Calculated properties

MgCdBe₂Te₄ in P3m1 by DFT (r2SCAN) → average volume per atom 28.3 Å^3/atom
MgCd₃Zn₂S₆ in Cm by DFT-PBEsol → hole effective mass (harmonic mean over directions) 0.447 m₀
ZnS in P3m1, pressure: 6 GPa by DFT (r2SCAN) → average volume per atom 18.3 Å^3/atom [experiment: ZnS (4-layer polytype, P63mc) at ambient pressure: volume = 19.81 Å³/atom (diffraction)]
WPt₄ in I4/m by DFT (r2SCAN) (remark: doubtful: it includes the strain energy of another functional's geometry) → enthalpy of formation -0.27 eV atom⁻¹
ZnAlNSe in R3m by DFT-PBEsol → lowest optical-branch frequency at the BZ center (negative for an imaginary mode) 94.63 cm-1
WAu₅ in Cmmm by EAM (force field) (remark: doubtful: it relaxed to a cell whose proportions differ from the given one's by over 8%; without LO-TO splitting) → ω_max(Γ) 127 cm-1
Sr₂Ni₂SnSi₃ in Cm, uniaxial strain ∥ [100]: +0.75% by hybrid DFT (HSE06) → average volume per atom 19.7 Å^3/atom
Lu₂C₃N₆ in C2/m by AM05 → conduction-band effective mass 0.76 m₀
VHfCN in R3m by DFT (r2SCAN) → enthalpy of formation -1.21 eV atom⁻¹
Ti₁₂HfIn₃ in Imm2, pressure: 1.5 GPa by DFT-PBEsol → average volume per atom 17.4 Å^3/atom
LaFeO3 in Pm-3m by DFT-PBEsol (remark: without LO-TO splitting) → ω_max(Γ) 652 cm-1 [experiment: LaFeO3 (Pnma): highest zone-centre phonon = 642 cm⁻¹ (at 80 K, by Raman scattering, on a powder)]
ordered Ga₀.₅Al₀.₅Ni in Fm-3m by PET-OMat-S (machine-learned potential) → average volume per atom 12.1 Å^3/atom